Calculated properties

Calculations on the (010) surface of FeNbO4 (space group Cmmm) (6.7 Å film) with GGA-PBEsol (remark: not the ground state) yield a largest local spin magnetic moment μ_spin of 3.920 μB.
Calculations on a neutral germanium-site vacancy (V_Ge) (site 3 of 3) in SiGe3N4O2 (space group P1) (30-atom cell) with PW91 yield a largest local spin magnetic moment μ_spin of 0.948 μB.
Calculations on Mg2CoO4 (space group Fd-3m) with r²SCAN yield a largest local spin magnetic moment μ_spin of 3.181 μB.
Calculations on MgMnO3 (space group R-3) with r²SCAN yield a largest local spin magnetic moment μ_spin of 2.795 μB. Experiment gives it an ordered moment of 2.527 μB (for Mn, 3 K, powder neutron diffraction).
Calculations on SrFe2HfO6 (space group R3) with r²SCAN yield a largest local spin magnetic moment μ_spin of 3.976 μB.
Calculations on Ti3VO8 (space group C222) with r²SCAN yield a largest local spin magnetic moment μ_spin of 0.936 μB.
Calculations on a free-standing 2D crystal of vanadium(III) oxide chloride (space group Pmmn) (1 layer) with r2SCAN+rVV10 yield a largest local spin magnetic moment μ_spin of 1.512 μB.
Calculations on a (0001)-oriented hcp gadolinium metal surface (8.5 Å film) with RPBE yield a largest local spin magnetic moment μ_spin of 8.318 μB.
Calculations on a neutral Zr-on-Co antisite in ZrCoBi (space group F-43m) (24-atom cell) with GGA-PBE yield a largest local spin magnetic moment μ_spin of 0.740 μB.
With GGA-PBEsol, we obtain for a neutral strontium-site vacancy (V_Sr) in STO (space group R3m) (35-atom cell) a largest local spin magnetic moment μ_spin of 0.110 μB.
With GGA-PBE, we obtain for Cd substituting for Al in CoCuAl (space group F-43m) (1 in 8) a largest local spin magnetic moment μ_spin of 0.862 μB.
Calculations on a free-standing 2D crystal of CdCl2-type cobalt(II) chloride (4 layers) with PBE+U yield a largest local spin magnetic moment μ_spin of 2.654 μB.
With HSEsol, we obtain for La2FeAlO6 (space group R-3) (remark: not the ground state) a largest local spin magnetic moment μ_spin of 4.041 μB.
Calculations on indium-site molybdenum (Mo_In) in InGaO3 (space group R32) (1 in 8) with GGA-PBEsol (remark: doubtful) yield a largest local spin magnetic moment μ_spin of 2.238 μB.
Calculations on yttrium-site zirconium (Zr_Y) in yttrium niobate (space group P2/c) (1 in 4) with GGA-PBEsol (remark: doubtful: differences from other cells or methods may come from unequal k-meshes, smearings or other settings) yield a largest local spin magnetic moment μ_spin of 0.209 μB.
With GGA-PBE, we obtain for a neutral nitrogen interstitial (N_i) in Ti5SiN8 (space group I-4) (28-atom cell) a largest local spin magnetic moment μ_spin of 0.201 μB.